Simulation summary

crystal  symmetry  case  method  remark  theoretical energy band gap [eV]  experimental value
Bi2TaNb3Ge4Sb2  I4mm  -  GGA-PBEsol  -  0.00  -
ordered Sn0.5Si0.5O2  Cmmm  -  GGA-PBE  -  2.17  -
IrLaGe3(100) surface  I4mm  4.5 Å film  revPBE  -  0.00  bulk IrLaGe3 (I4mm): band gap 0 eV (a metal, no gap)
2H-aluminium phosphide(11-20) surface  -  5.8 Å film  GGA-PBEsol  -  1.24  bulk AlP (F-43m): band gap 2.45 eV (300 K, indirect)
GaS  R-3m  sheet, 2 layers  revPBE+D3(BJ)  -  2.17  GaS (3-layer polytype, R-3m): band gap 2.55 eV (film, room-temperature photoluminescence)
nickel arsenide  -  slab cut parallel to the (10-10) plane, about 9 Å thick  r2SCAN+rVV10  -  0.00  -
CoNiB2  Amm2  (110) surface, 4.1 Å film  GGA-PBE  doubtful: the gap is so narrow that the bands may be crossed or inverted  0.05  -
ordered PbZr0.5Ti0.5O3  Pmm2  -  B3LYP  -  3.91  -
β-silicon carbide(110) surface  -  12.4 Å film, hydrogen-capped  HSE06@PBE  -  2.76  bulk SiC (F-43m): band gap 2.3 eV
ordered Si0.25Ge0.75(11-20) surface  P3m1  4.0 Å film, hydrogen-capped  GGA-PBEsol  -  2.75  -
wurtzite aluminum arsenide(10-10) surface  P63mc  17.4 Å film  HSE06@PBE  -  2.21  bulk AlAs (F-43m): band gap 2.16 eV (298 K)
Hf6Te5SeS6  -  freestanding sheet  HSEsol  -  0.87  -
chalcopyrite AGS(110) surface  -  8.2 Å film  HSE06@PBE  -  2.66  bulk AgGaS2 (I-42d): band gap 2.64 eV (300 K, direct, absorption)
rock-salt barium selenide(110) surface  -  14.1 Å film  HSE06@PBE  -  2.56  bulk BaSe (NaCl structure, Fm-3m): band gap 3.42 eV (2 K, indirect, X-Gamma)
diruthenium phosphide(010) surface  Pnma  5.8 Å film  GGA-PBEsol  -  0.00  -
Al4YN5  C2/m  -  HSE06  -  3.04  -
ordered Mg0.5Hg0.5S  R3m  -  HSE06@PBE  -  1.61  -
Li2ClF  P4/mmm  -  GGA-PBE  -  6.62  -
In3Ga2P2As3  R3m  (11-20) surface, 8.2 Å film  HSE06  -  1.81  -
rhombohedral bismuth triselenide  -  freestanding sheet, 2 layers  HSE06@PBE  -  0.84  Bi2Se3 (tetradymite-type layered, R-3m): optical gap 0.63 eV (few layers, film, 3 layers, optical absorption)
chalcopyrite copper aluminium diselenide(110) surface  I-42d  7.9 Å film  GGA-PBEsol  -  1.34  bulk CuAlSe2 (chalcopyrite, I-42d): band gap 2.67 eV
Sb2S3  C2/m  sheet, 2 layers  HSE06@PBE  -  1.67  bulk Sb2S3 (orthorhombic, Pnma): band gap 1.72 eV (298 K, direct)
rubidium tetrafluoroborate  Cmcm  -  AM05  -  7.77  -
Cu3TeS3Cl  R3m  -  PBE+D3(BJ)  -  0.81  -